Calculated properties

Q: What does r²SCAN give for IrReY2BaH12 (space group R3m, No. 160)?
A: The E_f is -0.48 eV atom⁻¹.

Task: estimate the r²SCAN result for AlGa3Cu4Se8 (space group P-4, No. 81).
Answer: volume 21.8 Å^3/atom

Task: estimate the Boltzmann equation in r²SCAN result for calcite-type ScBO3 (space group R-3c) (temperature: 300, grain: 20).
Answer: average lattice thermal conductivity at room temperature from the Boltzmann transport equation with r2SCAN 17.95 W/(m K), r2SCAN BTE phonon thermal conductivity κph in the direction of poorest heat conduction at room temperature 17.15 W/(m K), max/min LTC anisotropy at room temperature (DFT-r2SCAN + BTE) 1.07, r2SCAN Boltzmann-equation mean phonon linewidth relative to frequency at room temperature 1.10 %, wave-like tunneling fraction of the lattice thermal conductivity at room temperature from the Boltzmann transport equation with r2SCAN 2.00 % and mean phonon thermal conductivity κph at room temperature and 20 nm grain size calculated with the r2SCAN functional 7.5 W/(m K)
When it is measured, the thermal conductivity is 23 W/(m K) (along c, 300 K, absolute steady-state longitudinal heat flow).

Task: estimate the HSE06+D3 result for BiSrO2Br (space group Pnma, No. 62).
Answer: E_f -2.05 eV atom⁻¹

Q: What does r²SCAN+rVV10 give for a (110) slab of orthorhombic SiS2?
A: The surface energy σ is 0.11 J/m^2.

Q: What does r²SCAN give for a (041) slab of GaNi8Co7 (space group Cmmm, No. 65)?
A: The surface energy σ is 2.02 J/m^2.

Task: estimate the r²SCAN+rVV10 result for Sb2Te3 (space group C2/m, No. 12).
Answer: lattice thermal conductivity along the most conductive direction at room temperature (BTE, r2SCAN) 1.86 W/(m K)

Task: estimate the r²SCAN result for Rh2Te (space group I4/mmm).
Answer: net spin moment 0.00 Bohr magnetons per atom

Q: What does r²SCAN give for AgBiHg2Ti4O12 (space group Immm)?
A: The optical dielectric constant calculated with r2SCAN is 8.08.

Task: estimate the r²SCAN+rVV10, for the best-conducting or the mean polarisation result for Tm3S4 (space group Pmmm, No. 47).
Answer: lowest plasmon energy (best-conducting or mean polarization) 1.68 eV

Task: estimate the r²SCAN+rVV10 result for ZrScN2 (space group P6_3/mmc, No. 194).
Answer: optical transmission window width above the lowest-energy plasmon 0.05 eV, energy width of the hyperbolic regime 0.13 eV, C*ab 16, lightness index L* 61, CIELAB a* 2 and color coordinate b* -16

Q: What does r²SCAN+rVV10 give for Cd5MgAs4 (space group I4_1/a, No. 88)?
A: The net spin moment is 0.00 Bohr magnetons per atom.

Q: What does Boltzmann equation in r²SCAN+rVV10 give for TlTaW2Se6 (space group P-62m) (temperature: 300)?
A: The average lattice thermal conductivity at room temperature from the Boltzmann transport equation with r2SCAN is 5.24 W/(m K), the r2SCAN BTE phonon thermal conductivity κph in the direction of poorest heat conduction at room temperature is 0.69 W/(m K), the max/min LTC anisotropy at room temperature (DFT-r2SCAN + BTE) is 10.85, the r2SCAN Boltzmann-equation mean phonon linewidth relative to frequency at room temperature is 0.60 % and the wave-like tunneling fraction of the lattice thermal conductivity at room temperature from the Boltzmann transport equation with r2SCAN is 1.00 %.

Q: What does HSE06 give for PtSe2 (space group P6_3/m, No. 176)?
A: The computed VBM–CBM gap is 0.63 eV.
In the lab, PtSe2 (1T, P-3m1) shows a band gap of 0.62 eV (film, bilayer, scanning tunneling spectroscopy).

Q: What does r²SCAN give for BeNi11Ge4 (space group I4/mmm, No. 139)?
A: The volume is 10.9 Å^3/atom.

Q: What does HSE06 give for MgAl14O18(NO3)2(OH)6 (space group R-3)?
A: The computed VBM–CBM gap is 2.85 eV.

Q: What does r²SCAN+rVV10 give for TlCu3In6SiTe13 (space group P1)?
A: The lattice thermal conductivity along the most conductive direction at room temperature (BTE, r2SCAN) is 0.85 W/(m K).

Task: estimate the r²SCAN result for CsIO3 (space group Pmn2_1, No. 31).
Answer: optical dielectric constant calculated with r2SCAN 3.19

Task: estimate the optB86b-vdW result for PbS (space group P4/nnc, No. 126).
Answer: calculated density 7.41 g/cc
Experimentally, PbS (galena, Fm-3m) has a density of 7.58 g/cm³ (specific gravity).

Task: estimate the r²SCAN, for the best-conducting or the mean polarisation result for Bi3Li4 (space group Immm, No. 71).
Answer: lowest plasmon energy (best-conducting or mean polarization) 3.58 eV

Q: What does r²SCAN give for Be3FeB2 (space group Imm2, No. 44)?
A: The E_f is -0.13 eV atom⁻¹.

Q: What does r²SCAN give for a (210) slab of half-Heusler PtScSb?
A: The surface energy σ is 1.46 J/m^2.

Task: estimate the r²SCAN result for ScLi2HO2 (space group P-3m1, No. 164).
Answer: volume 9.8 Å^3/atom

Task: estimate the HSE06 result for BiTcNbLi (space group F-43m, No. 216).
Answer: computed Eg^dir 1.49 eV and calculated density 10.28 g/cc

Task: estimate the r²SCAN result for CuLi3S8 (space group P2_12_12, No. 18).
Answer: calculated density 2.75 g/cc, signed distance to the hull of all other phases (positive above) 67 meV atom⁻¹, atomization energy per atom 3.22 eV atom⁻¹ and D(EF) 0.37 per eV per atom

Task: estimate the r²SCAN+rVV10, from the optical spectrum result for Ta5As4 (space group I4/m, No. 87).
Answer: plasma frequency of the Drude term 2.71 eV

Task: estimate the PBEsol result for AlIr4Hf3 (space group P4/mmm, No. 123).
Answer: net spin moment 0.00 Bohr magnetons per atom

Task: estimate the r²SCAN+rVV10 result for BaLiN (space group P4_2/mmc, No. 131).
Answer: E_f -0.53 eV atom⁻¹

Q: What does r²SCAN+rVV10 give for ZrMgLa2S6 (space group P2_1/c, No. 14)?
A: The calculated density is 4.31 g/cc, the signed distance to the hull of all other phases (positive above) is 26 meV atom⁻¹ and the atomization energy per atom is 5.65 eV atom⁻¹.

Task: estimate the r²SCAN result for AlTc4MoSi2 (space group I4/mcm, No. 140).
Answer: volume 13.7 Å^3/atom

Task: estimate the G₀W₀@HSE06, with spin-orbit coupling where it matters, averaged at 300 K, over all directions result for CoPaGe (space group F-43m, No. 216) (start: HSE06, carriers: holes).
Answer: G₀W₀ mean hole effective mass mh* 0.59 m₀

Q: What does r²SCAN give for Cu3Re3As4 (space group R-3, No. 148)?
A: The compression modulus is 141 GPa.